DFT results

We ran DFT (r2SCAN) on Mg2ZnO3 (P-3m1) (-2.4% uniaxial strain along [0001]) and found that its energy relative to the unstrained cell is 5.366 meV/atom and its uniaxial stress, positive in tension is -7.543 GPa. When rock-salt lead monotelluride is calculated with GW (G0W0 from PBE), the theoretical band gap is 0.99 eV. Experimentally, it has a band gap of 0.32 eV (298 K). When InB2N3 (Cmc21) (+0.75% biaxial strain in the (100) plane) is calculated with DFT (PBEsol), the volume is 8.4 Å³ per atom. When Co3Sn2S2 (R-3m) is calculated with DFT (PBE), the net magnetic moment is 0.11 μB per atom. As measured, it has a saturation moment per atom of 0.1286 μB (single crystal, 2 K, SQUID magnetometry). We ran DFT (PBEsol) on Ga2AlP3 (P3m1) and found that its volume is 20.2 Å³ per atom. When ZnCdMgO3 (No. 44) (+3% strain along [100], no Poisson relaxation) is calculated with PBE0@PBE, the theoretical band gap is 2.92 eV. When a two-dimensional structure of tetrafluorogermane is calculated with PBE0, the ionization potential is 12.90 eV. When TiScN2 (No. 59) is calculated with RPBE, the density of states within about 0.2 eV of the Fermi level is 0.330 states/eV per atom. When MnCdS2 (No. 156) is calculated with DFT (PBEsol) (remark: not the ground state), the largest spin moment on one atom is 4.088 μB and the energy relative to the Cm structure is 13.90 meV/atom. We ran PET-OMat-S (machine-learned potential) on NiCoTi2Ge2 (No. 31) and found that its lowest optical phonon at the zone centre (negative if imaginary) is 98.23 cm⁻¹. We ran DFT (PBE) on wurtzite GaP (P63mc) (+0.8% biaxial strain in the (10-10) plane) and found that its mean electron effective mass is 0.18 electron masses. Experiment gives GaP (F-43m) an electron mass of 0.25 m_e (n-type, cyclotron mass, B along [100], pulsed-field cyclotron resonance). We ran DFT (PBE) on Cu2InGaO5 (P63/mmc) and found that its formation energy is -1.10 eV per atom. When copper(I) chromite (No. 12) (-0.5% equibiaxial strain in (001)) is calculated with CHGNet 0.3.0 (machine-learned potential) (remark: doubtful), the energy relative to the unstrained cell is 0.296 meV/atom and the mean in-plane stress, positive in tension is -0.833 GPa. We ran SevenNet-0 (machine-learned potential) on Fe4MnV (No. 186) (remark: without LO-TO splitting) and found that its highest zone-center phonon frequency is 404 cm⁻¹. We ran DFT (PBE) on ordered GaP0.25As0.75 (No. 42) and found that its energy relative to the Pmm2 order is -0.793 meV/atom. We ran DFT (PBEsol) on PtCo6W3Nb3 (No. 8) and found that its mean distance from the Pt site to its 12 nearest neighbours is 2.636 Å. We ran DFT (PBEsol) on Ag2Sc (No. 139) and found that its formation energy is -0.33 eV per atom. When a sheet of VS2 is calculated with DFT (PBE) (remark: without LO-TO splitting), the highest zone-center phonon frequency is 430 cm⁻¹. We ran SevenNet-l3i5 (machine-learned potential) on ordered ZnS0.6Se0.4 (No. 160) (sheared by +3% between the [11-20] and [1-100] axes) and found that its energy relative to the unstrained cell is 1.527 meV/atom and its shear stress is 0.754 GPa. We ran DFT (PBEsol) on Sn2GeTe3 (P-3m1) (-1.2% uniaxial strain along [1-100]) and found that its energy relative to the unstrained cell is 0.381 meV/atom and its uniaxial stress, positive in tension is -0.483 GPa. We ran rev-vdW-DF2 on ReTaS2Se2 (No. 156) and found that its density is 8.270 g/cm³, its mean distance to the nearest neighbour is 2.478 Å, its lattice constant a is 3.349 Å, its lattice constant c is 12.18 Å and its mean distance from the Ta site to its 6 nearest neighbours is 2.531 Å. When GaNiPtRe (No. 216) (fixed MnPtNiGa cell) is calculated with DFT (r2SCAN), the density of states within about 0.2 eV of the Fermi level is 0.762 states/eV per atom, the mean Fermi velocity is 2.929 10⁵ m/s, the spin polarisation near the Fermi level is 27.19 % and the largest spin moment on one atom is 1.408 μB. We ran DFT (PBE) on PdSiAs (No. 216) and found that its theoretical band gap is 0.00 eV. When a two-dimensional structure of gallium monoselenide is calculated with DFT (PBEsol) (remark: without LO-TO splitting), the highest zone-center phonon frequency is 313 cm⁻¹. We ran DFT (PBE) on ZrTiSi4 (F222) (+1.2% uniaxial strain along [100]) and found that its density of states within about 0.2 eV of the Fermi level is 0.358 states/eV per atom, its energy relative to the unstrained cell is 1.758 meV/atom and its uniaxial stress, positive in tension is 3.145 GPa. We ran DFT (PBEsol) on Fe5Co4Ni (Cmmm) (+2.4% biaxial strain in the (001) plane) and found that its density of states within about 0.2 eV of the Fermi level is 0.988 states/eV per atom, its spin polarisation near the Fermi level is -72.20 %, its largest spin moment on one atom is 2.713 μB and its mean in-plane stress, positive in tension is 3.766 GPa. When zirconium(IV) iodide (No. 215) (under biaxial strain of +2% in the (001) plane, other dimensions fixed) is calculated with mBJ (remark: doubtful), the mean electron effective mass is 2.42 electron masses. We ran PW91 on HfVO4 (Cmmm) (+1.6% uniaxial strain along [100]) and found that its density of states within about 0.2 eV of the Fermi level is 0.555 states/eV per atom, its spin polarisation near the Fermi level is 100 % and its largest spin moment on one atom is 0.916 μB. We ran DFT (PBEsol) on silicon(IV) oxide (No. 70) and found that its lowest optical phonon at the zone centre (negative if imaginary) is -31.15 cm⁻¹, its mean electronic relative permittivity is 2.371 and its long-wavelength refractive index (mean over directions) is 1.540. Experimentally, SiO2 (amorphous) has a refractive index of 1.45 (infrared). Experimentally, SiO2 (α-quartz, P3121) has an electronic permittivity of 2.4. When FeZn3Ni3Ge (P4mm) is calculated with MACE-MPA-0 (machine-learned potential), the shear modulus (Hill average) is 42.15 GPa, the Young's modulus (Hill average) is 113.4 GPa, the elastic constant C11 is 158.6 GPa, the elastic constant C12 is 115.4 GPa, the elastic constant C13 is 101.2 GPa and the elastic constant C33 is 152.2 GPa. We ran DFT (PBEsol) on Si5CGe4 (No. 44) and found that its bulk modulus is 93 GPa. When GaInBN3 (P3m1) is calculated with MACE-MPA-0 (machine-learned potential) (remark: without LO-TO splitting), the highest zone-center phonon frequency is 1035 cm⁻¹.